Formula, Symmetry, System, Method, Remark, Result, measured
HfSe2, -, sheet, DFT (LDA), -, electron effective mass 0.29 electron masses, -
WNiP2, "P-3m1, no. 164", -, PET-OMat-S (machine-learned potential), -, bulk modulus 185 GPa, -
GaAl3P2As2, "Pm, no. 6", (001)-plane biaxial strain: +1%, DFT-PBE, -, static dielectric constant 12, -
AlBNP, "P-6m2, no. 187", same cell size and shape as GaBNP, DFT (LDA), -, electron effective mass 0.20 electron masses, -
AuCuHg2Si2, "F222, no. 22", -, DFT-PBEsol, -, volume 18 Å³ per atom, -
L12 Fe3Ni, "Pm-3m, no. 221", same cell size and shape as Fe3Pt, DFT-PBEsol, -, calculated band gap 0.0 eV, -
B2 RuAl, -, -0.8% [001] uniaxial strain, r2SCAN+rVV10, -, "density of states within about 0.2 eV of the Fermi level 0.749 states/eV per atom; mean Fermi velocity 5.857 10⁵ m/s; energy relative to the unstrained cell 0.710 meV/atom; uniaxial stress, positive in tension -2.092 GPa", -
Zr3GeO8, I-42m, "+2% uniaxial strain along [110], other dimensions held", rigid-ion Morse (force field), -, "energy relative to the unstrained cell 5.051 meV/atom; uniaxial stress, positive in tension 7.104 GPa", -
SnBiSbSe4, -, 2D form, HSE06@PBE, doubtful, electron affinity 4.8 eV, -
CsCl-type TiFe, -, external pressure of 8 GPa, PW91, -, volume 12 Å³ per atom, TiFe (Pm-3m) at ambient pressure: volume 13.18 Å³/atom (diffraction)
NbAlB4, Pmmm, -, DFT (LDA), -, density of states within about 0.2 eV of the Fermi level 0.225 states/eV per atom, -
K2GeAs2, "Ibam, no. 72", -, DFT-PBEsol, -, calculated smallest direct gap 0.854 eV, -
Ga2AlP2Sb, Imm2, -, DFT-r2SCAN, -, hole mass (harmonic mean over directions) 0.214 m_e, -
InGa2AlO6, Cm, -, DFT-PBE, doubtful: it includes the strain energy of another functional's geometry, formation energy -2.0 eV per atom, -
HfO2, P42/nmc, -0.75% biaxial strain in the (001) plane, GW (G₀W₀@LDA), -, calculated band gap 6.5 eV, unstrained HfO2 (phase not stated): band gap 5.6 eV
ordered Sn0.5Ge0.3Si0.2, "Cm, no. 8", (001)-plane biaxial strain: +0.5%, DFT-PBE, -, volume 29 Å³ per atom, -
CaInAs, "P-62m, no. 189", same cell size and shape as CaAgAs, revPBE, doubtful, density of states at the Fermi level 0.477 states/eV per atom, -
h-BN, -, +1.5% [1-100] uniaxial strain, PBE0@PBE, -, calculated smallest direct gap 5.534 eV, "BN (hexagonal (layered), P63/mmc): smallest direct gap 6.42 eV (film, 300 K, photocurrent excitation spectroscopy)"
CaCu2S2, I4/mmm, -, AM05, -, elastic constant C33 159.3 GPa; elastic constant C44 4.75 GPa; Poisson's ratio (Hill average) 0.390, -
cubic SrTiO3, "Pm-3m, no. 221", +3% [001] uniaxial strain, r2SCAN+D3(BJ), -, lowest optical phonon at the zone centre (negative if imaginary) -216.0 cm⁻¹, -
Sr2MnAl3O8, "P21, no. 4", -, PBE+U, -, largest spin moment on one atom 3.770 μB, -
PbSc2TiO6, "R32, no. 155", -, DFT-r2SCAN, -, hole mass (harmonic mean over directions) 4.896 m_e, -
Na2AlBZrO6, R3m, -, DFT-PBE, -, density 3.076 g/cm³; mean distance to the nearest neighbour 1.784 Å; lattice constant a 5.552 Å; lattice constant c 16.44 Å; mean distance from the Na site to its first shell of neighbours 2.811 Å, -
Ti2Nb3CrN6, "P3m1, no. 156", -, DFT-PBEsol, -, magnetic moment 0.2 μB per atom, -